Within HSE06, cubic In₁₅RuAs₁₆ (space group I4̄3m) is found to have a calculated band-gap energy of 0.0 eV. Within HSE06, tetragonal Sr₂GaTaO₆ (strontium gallium tantalate) (space group I4/m) is found to have a calculated band-gap energy of 5.7 eV. Ti2TaC3 (space group P-3m1) was studied in r²SCAN, where its calculated band-gap energy equals 0.0 eV. Within r²SCANh, CuGeAsSe (space group Pca21) is found to have a calculated band-gap energy of 0.7 eV. Measurements on InSe (R3m) find a band gap of 1.26 eV (γ, single crystal, 300 K, direct). Within DD-r²SCANH with spin-orbit coupling, gamma-indium monoselenide (space group R3m) is found to have a calculated band-gap energy of 1.4 eV. rhombohedral RuLa₂Ba (space group R3̄m) was studied in r²SCAN, where its calculated band-gap energy equals 0.0 eV. cubic BiPtSb (space group P2₁3) was studied in HSE06 with spin-orbit coupling, where its calculated band-gap energy equals 0.0 eV. cubic Zr₂Dy₂O₇ (space group Fd3̄m) was studied in HSE06 (remark: 4f levels left out), where its calculated band-gap energy equals 4.3 eV. hexagonal V₃SeCl₇ (space group P6₃mc) was studied in HSE06, where its calculated band-gap energy equals 2.2 eV. When Rh (Fm-3m) is measured, the band gap is 0 eV (a metal, no gap). Within r²SCAN, face-centered cubic rhodium is found to have a calculated band-gap energy of 0.0 eV. Measurements on GaCd2AgS4 (Pmn21) find a band gap of 2.15 eV (300 K). tetragonal GaCd₂AgS₄ (space group I4̄2m) was studied in r²SCAN+rVV10, where its calculated band-gap energy equals 1.4 eV. L12 Al₃Dy was studied in HSE06 (remark: 4f levels left out), where its calculated band-gap energy equals 0.0 eV. tetragonal CuBaTe₂ (space group P4/nmm) was studied in r²SCAN, where its calculated band-gap energy equals 0.0 eV. Within r²SCAN+rVV10, orthorhombic Ga₃Zr₂ (space group Fdd2) is found to have a calculated band-gap energy of 0.0 eV. monoclinic CrFeY₂O₆ (space group P2₁/c) was studied in r²SCAN+U, where its calculated band-gap energy equals 1.9 eV. Within HSE06, orthorhombic Ta₆BaK₄Si₄O₂₆ (space group Amm2) is found to have a calculated band-gap energy of 4.6 eV. double perovskite calcium orthotellurate was studied in HSE06+D3, where its calculated band-gap energy equals 5.8 eV. Ag2ZnSiTe4 (space group I-4) was studied in DD-RSH-CAM with spin-orbit coupling, where its calculated band-gap energy equals 1.6 eV. orthorhombic CuHf₃O (space group Cmcm) was studied in r²SCAN, where its calculated band-gap energy equals 0.0 eV. orthorhombic TcU₂ (space group Fmmm) was studied in r²SCAN+rVV10, where its calculated band-gap energy equals 0.0 eV. Within r²SCAN+rVV10, monoclinic WRbOBr₄ (space group C2/m) is found to have a calculated band-gap energy of 0.4 eV. Within r²SCANh, triclinic BiAg₃Te₄ (space group P1̄) is found to have a calculated band-gap energy of 0.4 eV. trigonal Sn₂Bi₂S₅ (space group P3̄m1) was studied in G0W0 with spin-orbit coupling, where its calculated band-gap energy equals 0.4 eV. Within r²SCAN+U, triclinic CrCu₇Y₂₄O₄₈ (space group P1̄) is found to have a calculated band-gap energy of 0.5 eV. tetragonal Al₄W₁₁ (space group P4₂/mnm) was studied in r²SCAN, where its calculated band-gap energy equals 0.0 eV. monoclinic In₃AsP₂ (space group Cc) was studied in HSE06 with spin-orbit coupling, where its calculated band-gap energy equals 1.0 eV. Within HSE06 with spin-orbit coupling, trigonal AlLaTeO₆ (space group P312) is found to have a calculated band-gap energy of 5.5 eV. Within HSE06, BaC4O4 (space group I4/mcm) is found to have a calculated band-gap energy of 4.2 eV. rhombohedral RhSc₇Au₈S₁₆ (space group R3̄m) was studied in r²SCANh, where its calculated band-gap energy equals 1.9 eV. orthorhombic Ag₃Sr₄Li (space group Pmm2) was studied in r²SCAN+rVV10, where its calculated band-gap energy equals 0.0 eV. Within r²SCAN+rVV10, ZnAl2Te4 (space group I-42m) is found to have a calculated band-gap energy of 1.8 eV. Within HSE06, Mg3CdS4 (space group Cmmm) is found to have a calculated band-gap energy of 2.7 eV.